RuCu2Al (Fm-3m) (at the lattice parameters of ZrCu2Al) was studied in GGA-PBE, where its D(E) averaged from about 0.2 eV below to about 0.2 eV above EF equals 0.729 states/eV per atom and its Fermi velocity averaged over the Fermi surface equals 3.314 10⁵ m/s.

Experiment gives ZrN (Fm-3m) a plasma energy of 8.08 eV (film, Drude-Lorentz fit to a published dielectric function) and a plasma energy of 7.35 eV (film, 295 K, Drude-Lorentz fit to published optical spectra). B1 ZrN (biaxial ε∥ = -1.5%, (001) plane) was studied in GGA-PBEsol, where its D(E) averaged from about 0.2 eV below to about 0.2 eV above EF equals 0.317 states/eV per atom, its Fermi velocity averaged over the Fermi surface equals 10.49 10⁵ m/s, its Drude plasma energy ħω_p averaged over directions equals 9.101 eV, its intraband plasma frequency ωp (E ∥ ab) equals 9.171 eV, its ωp ∥ c equals 8.959 eV and its mean ρ0 × λ over crystal directions equals 6.447 10⁻¹⁶ Ω m².

TiNb2N3 (P-6m2) was studied in r²SCAN, where its D(E) averaged from about 0.2 eV below to about 0.2 eV above EF equals 0.381 states/eV per atom, its Hill-averaged shear modulus GH equals 197.2 GPa, its isotropic Young's modulus in the Voigt–Reuss–Hill (VRH) scheme equals 488.0 GPa, its elastic stiffness constant C11 equals 577.2 GPa, its elastic stiffness constant C12 equals 184.9 GPa and its elastic stiffness constant C13 equals 118.9 GPa.

A15 Nb3Sb was studied in revPBE (remark: doubtful), where its D(E) averaged from about 0.2 eV below to about 0.2 eV above EF equals 0.499 states/eV per atom.

Pt2CuAl (P4/mmm) was studied in optB88-vdW, where its D(E) averaged from about 0.2 eV below to about 0.2 eV above EF equals 0.186 states/eV per atom and its Fermi velocity averaged over the Fermi surface equals 6.256 10⁵ m/s.

Within GGA-PBEsol, diamond cubic Sn (uniaxial [111] strain of +1%) is found to have a D(E) averaged from about 0.2 eV below to about 0.2 eV above EF of 0.074 states/eV per atom, a ΔE vs. the undeformed cell of 0.564 meV/atom and a σ (uniaxial, tension positive) of 0.566 GPa.

Within PBE+SOC, Os (P63/mmc) is found to have a D(E) averaged from about 0.2 eV below to about 0.2 eV above EF of 0.592 states/eV per atom and a Fermi velocity averaged over the Fermi surface of 7.600 10⁵ m/s.

As measured, Ir (Fm-3m) has a product of resistivity and mean free path of 3.8 10⁻¹⁶ Ω m² (film, 295 K, by Fuchs' model, Fuchs-Sondheimer fit of resistivity against thickness). Within optB88-vdW, Ir is found to have a D(E) averaged from about 0.2 eV below to about 0.2 eV above EF of 0.968 states/eV per atom, a Fermi velocity averaged over the Fermi surface of 7.686 10⁵ m/s, a Drude plasma energy ħω_p averaged over directions of 10.43 eV and a mean ρ0 × λ over crystal directions of 3.733 10⁻¹⁶ Ω m².

Within GGA-PBEsol, Ti2AlN (P63/mmc) (biaxial ε∥ = -0.5%, (0001) plane) is found to have a D(E) averaged from about 0.2 eV below to about 0.2 eV above EF of 0.458 states/eV per atom, a ΔE vs. the undeformed cell of 0.719 meV/atom and a mean in-plane stress σ∥ (positive = tensile) of -1.772 GPa.

AgCuSn2 (P-3m1) was studied in r²SCAN, where its D(E) averaged from about 0.2 eV below to about 0.2 eV above EF equals 0.338 states/eV per atom, its Fermi velocity averaged over the Fermi surface equals 10.57 10⁵ m/s, its Hill-averaged shear modulus GH equals 29.47 GPa, its isotropic Young's modulus in the Voigt–Reuss–Hill (VRH) scheme equals 78.09 GPa, its elastic stiffness constant C11 equals 112.1 GPa and its elastic stiffness constant C12 equals 63.96 GPa.

Within DFT-LDA, CsCl-type PdCu (remark: doubtful) is found to have a D(E) averaged from about 0.2 eV below to about 0.2 eV above EF of 0.732 states/eV per atom.

Within GGA-PBE, CdO (Fm-3m) (biaxial ε∥ = +1.5%, (111) plane) (remark: doubtful) is found to have a D(E) averaged from about 0.2 eV below to about 0.2 eV above EF of 0.041 states/eV per atom.

Within r²SCAN, γ-TiCu (P4/nmm) is found to have a D(E) averaged from about 0.2 eV below to about 0.2 eV above EF of 0.582 states/eV per atom and a Fermi velocity averaged over the Fermi surface of 3.896 10⁵ m/s.

purple plague (AuAl2) (at the lattice parameters of AuGa2) was studied in GGA-PBE, where its D(E) averaged from about 0.2 eV below to about 0.2 eV above EF equals 0.317 states/eV per atom and its Fermi velocity averaged over the Fermi surface equals 10.83 10⁵ m/s.

Within GGA-PBEsol, rocksalt LaP (uniaxial [001] strain of +1.5%) is found to have a D(E) averaged from about 0.2 eV below to about 0.2 eV above EF of 0.109 states/eV per atom, a ΔE vs. the undeformed cell of 3.031 meV/atom and a σ (uniaxial, tension positive) of 2.378 GPa.

Within GGA-PBE, ZrMo2 Laves phase (biaxial ε∥ = -1.2%, (001) plane) is found to have a D(E) averaged from about 0.2 eV below to about 0.2 eV above EF of 0.558 states/eV per atom, a ΔE vs. the undeformed cell of 3.976 meV/atom and a mean in-plane stress σ∥ (positive = tensile) of -2.876 GPa.

Mo2AsB (P-6m2) (at the lattice parameters of Mo2AsP) was studied in GGA-PBEsol, where its D(E) averaged from about 0.2 eV below to about 0.2 eV above EF equals 0.468 states/eV per atom, its Fermi velocity averaged over the Fermi surface equals 3.983 10⁵ m/s, its Drude plasma energy ħω_p averaged over directions equals 3.827 eV, its intraband plasma frequency ωp (E ∥ ab) equals 3.812 eV, its ωp ∥ c equals 3.858 eV and its mean ρ0 × λ over crystal directions equals 14.94 10⁻¹⁶ Ω m².

Within r²SCAN, Ag ([001], [110] shear strain component = +1.5%) (remark: doubtful) is found to have a D(E) averaged from about 0.2 eV below to about 0.2 eV above EF of 0.258 states/eV per atom and a ΔE vs. the undeformed cell of 0.149 meV/atom.

B2 RhAl (at 1.5 GPa) was studied in r²SCAN, where its D(E) averaged from about 0.2 eV below to about 0.2 eV above EF equals 0.245 states/eV per atom and its Fermi velocity averaged over the Fermi surface equals 5.522 10⁵ m/s.

In the lab, Ti (P63/mmc) shows a plasma energy of 2.52 eV (Drude fit by eye to infrared optical constants). alpha-Ti (P63/mmc) was studied in GGA-PBEsol, where its D(E) averaged from about 0.2 eV below to about 0.2 eV above EF equals 1.059 states/eV per atom, its Fermi velocity averaged over the Fermi surface equals 2.601 10⁵ m/s, its Drude plasma energy ħω_p averaged over directions equals 3.947 eV, its intraband plasma frequency ωp (E ∥ ab) equals 3.917 eV, its ωp ∥ c equals 4.006 eV and its mean ρ0 × λ over crystal directions equals 11.35 10⁻¹⁶ Ω m².

Experiment gives Zn (P63/mmc) at ambient pressure a shear modulus of 37.9 GPa, a Young's modulus of 99 GPa (single crystal, Hill average of measured single-crystal constants), a C12 of 36.4 GPa (single crystal, 300 K) and a C13 of 53 GPa (single crystal, 300 K). Experiment gives Zn (hexagonal, P63/mmc) at ambient pressure a C11 of 161 GPa (single crystal, 298 K, adiabatic). hcp Zn (at 8 GPa) was studied in GGA-PBEsol, where its D(E) averaged from about 0.2 eV below to about 0.2 eV above EF equals 0.189 states/eV per atom, its Hill-averaged shear modulus GH equals 57.86 GPa, its isotropic Young's modulus in the Voigt–Reuss–Hill (VRH) scheme equals 149.7 GPa, its elastic stiffness constant C11 equals 270.8 GPa, its elastic stiffness constant C12 equals 86.93 GPa and its elastic stiffness constant C13 equals 87.45 GPa.

Within DFT-LDA, fcc Re is found to have a D(E) averaged from about 0.2 eV below to about 0.2 eV above EF of 0.838 states/eV per atom, a Fermi velocity averaged over the Fermi surface of 7.565 10⁵ m/s, a Drude plasma energy ħω_p averaged over directions of 9.932 eV, a mean ρ0 × λ over crystal directions of 4.264 10⁻¹⁶ Ω m² and an energy with respect to the hexagonal close-packed structure of 70.91 meV/atom.

Within r²SCAN, TiB2 (P6/mmm) (at the lattice parameters of ZrB2) is found to have a D(E) averaged from about 0.2 eV below to about 0.2 eV above EF of 0.153 states/eV per atom, a Fermi velocity averaged over the Fermi surface of 4.422 10⁵ m/s, a Drude plasma energy ħω_p averaged over directions of 3.396 eV, an intraband plasma frequency ωp (E ∥ ab) of 3.416 eV, a mean ρ0 × λ over crystal directions of 24.66 10⁻¹⁶ Ω m² and an in-plane ρλ product of 23.96 10⁻¹⁶ Ω m².

Within SCAN, rocksalt ZrC is found to have a D(E) averaged from about 0.2 eV below to about 0.2 eV above EF of 0.134 states/eV per atom.

LiIrGa2 (Fm-3m) (at 9 GPa) was studied in DFT-LDA, where its D(E) averaged from about 0.2 eV below to about 0.2 eV above EF equals 0.347 states/eV per atom and its Fermi velocity averaged over the Fermi surface equals 8.696 10⁵ m/s.

TiAgCuRu (P4mm) (at the lattice parameters of TiAgCuAl) was studied in r²SCAN, where its D(E) averaged from about 0.2 eV below to about 0.2 eV above EF equals 0.689 states/eV per atom and its Fermi velocity averaged over the Fermi surface equals 3.590 10⁵ m/s.

Within DFT-LDA, TiZr2N3 (I4/mmm) is found to have a D(E) averaged from about 0.2 eV below to about 0.2 eV above EF of 0.358 states/eV per atom.

AuGa2 (Fm-3m) was studied in RPBE+D3, where its D(E) averaged from about 0.2 eV below to about 0.2 eV above EF equals 0.318 states/eV per atom and its Fermi velocity averaged over the Fermi surface equals 11.24 10⁵ m/s.

AlB2-type ZrB2 (biaxial ε∥ = +1%, (10-10) plane) was studied in GGA-PBEsol, where its D(E) averaged from about 0.2 eV below to about 0.2 eV above EF equals 0.102 states/eV per atom, its Drude plasma energy ħω_p averaged over directions equals 4.420 eV, its mean ρ0 × λ over crystal directions equals 22.81 10⁻¹⁶ Ω m², its ΔE vs. the undeformed cell equals 3.758 meV/atom and its mean in-plane stress σ∥ (positive = tensile) equals 5.906 GPa.

Within optB88-vdW, Li2CuP (P63/mmc) is found to have a D(E) averaged from about 0.2 eV below to about 0.2 eV above EF of 0.082 states/eV per atom.

Ti2CuAl (P3m1) was studied in r²SCAN+SOC, where its D(E) averaged from about 0.2 eV below to about 0.2 eV above EF equals 0.527 states/eV per atom and its Fermi velocity averaged over the Fermi surface equals 2.903 10⁵ m/s.

LaAl4 (I4/mmm) was studied in GGA-PBEsol, where its D(E) averaged from about 0.2 eV below to about 0.2 eV above EF equals 0.500 states/eV per atom, its Drude plasma energy ħω_p averaged over directions equals 5.135 eV, its intraband plasma frequency ωp (E ∥ ab) equals 4.922 eV, its ωp ∥ c equals 5.537 eV, its mean ρ0 × λ over crystal directions equals 12.67 10⁻¹⁶ Ω m² and its in-plane ρλ product equals 14.30 10⁻¹⁶ Ω m².